DFT results

Formula; Space group; System; lab value; Method; Volume [Å³ per atom]
orthorhombic Cr4Cu2CN; Pmm2; +0.75% [001] uniaxial strain; -; PET-OMat-S (machine-learned potential); 11
KTmO2; R-3m; -; -; MACE-MPA-0 (machine-learned potential); 16
orthorhombic CdHg4SeTe4; Imm2; -; -; r2SCAN+rVV10; 33
rhombohedral FeHfF6; R-3; -; -; MACE-MPA-0 (machine-learned potential); 17
triclinic C30H16N9; P-1; under 1 GPa; C30H16N9 (P-1) at ambient pressure: volume 11.43 Å³/atom (100 K, diffraction); HSE06+D3(BJ); 11
triclinic NiTa2H12; P-1; -; -; r2SCAN+rVV10; 6
tetragonal LaY2Co2B2N3; I4/mmm; -; -; PBEsol; 12
tetragonal RhPt8; I4/mmm; -0.75% [001] uniaxial strain; -; r2SCAN+SOC; 15